rhombohedral ordered In0.5Ga0.25Al0.25As in R3m / PET-OMAD-S (machine-learned potential) / lowest optical-branch frequency at the BZ center (negative for an imaginary mode): 35.19 cm-1
rhombohedral NbBSe in R-3m, +0.75% uniaxial strain parallel to [1-100] / r2SCAN+D3(BJ) / lowest optical-branch frequency at the BZ center (negative for an imaginary mode): 103.3 cm-1
2H-WSe2, applied [11-20]–[0001] shear of +1.5% / rVV10 / lowest optical-branch frequency at the BZ center (negative for an imaginary mode): 20.47 cm-1 / directionally averaged lattice thermal conductivity κL at 300 K: 30.22 W/(m K) / lattice contribution to the thermal conductivity normal to the c axis at 300 K: 44.15 W/(m K) / lattice thermal conductivity in the c direction at 300 K: 2.365 W/(m K) / direction-averaged lattice contribution to the thermal conductivity at 300 K with every element isotopically pure: 32.31 W/(m K) [experiment: unstrained WSe2 (P63/mmc): thermal conductivity 2.45 W/(m K) (along c, 295 K, time-domain thermoreflectance), thermal conductivity 40 W/(m K) (in the basal plane, 295 K, time-domain thermoreflectance)]
tetragonal Ca2La2Ir in P4/mmm / vdW-DF-C09 / lowest optical-branch frequency at the BZ center (negative for an imaginary mode): 60.15 cm-1
zincblende BN, -1.2% uniaxial strain parallel to [001] / DFT (PBEsol) / lowest optical-branch frequency at the BZ center (negative for an imaginary mode): 1058 cm-1 / directionally averaged lattice thermal conductivity κL at 300 K: 933.5 W/(m K) / lattice contribution to the thermal conductivity normal to the c axis at 300 K: 941.7 W/(m K) / lattice thermal conductivity in the c direction at 300 K: 917.0 W/(m K) / direction-averaged lattice contribution to the thermal conductivity at 300 K with every element isotopically pure: 1959 W/(m K) [experiment: unstrained BN (F-43m): thermal conductivity 760 W/(m K) (300 K); unstrained BN (cubic, F-43m): thermal conductivity 6 W/(cm K), or 600 W/(m K) (polycrystal)]
ZrMo2O8 in C2/c, -2.4% uniaxial strain along [010] / DFT (PBEsol) / lowest optical-branch frequency at the BZ center (negative for an imaginary mode): 58.40 cm-1 / orientationally averaged electronic relative permittivity εr,∞: 5.061 / mean long-wavelength refractive index: 2.250
Zr2S in P63/mmc / r2SCAN meta-GGA / lowest optical-branch frequency at the BZ center (negative for an imaginary mode): 84.33 cm-1
RbAlPH in P63mc / r2SCAN meta-GGA / lowest optical-branch frequency at the BZ center (negative for an imaginary mode): 63.37 cm-1
LaPd2In in R-3m / HISS / lowest optical-branch frequency at the BZ center (negative for an imaginary mode): 78.04 cm-1
rhombohedral Ba2BiTaO6 in R-3, under 15 GPa pressure / r2SCAN meta-GGA / lowest optical-branch frequency at the BZ center (negative for an imaginary mode): 45.43 cm-1 / orientationally averaged electronic relative permittivity εr,∞: 5.204 / mean long-wavelength refractive index: 2.281 / Δn (ne − no): -0.027
rhombohedral HfSn2S6 in R-3, under 2 GPa pressure / HSE06+D3(BJ) / lowest optical-branch frequency at the BZ center (negative for an imaginary mode): 40.03 cm-1
2H-Ag, applied [11-20]–[0001] shear of +0.75% / DFT-LDA / lowest optical-branch frequency at the BZ center (negative for an imaginary mode): 70.89 cm-1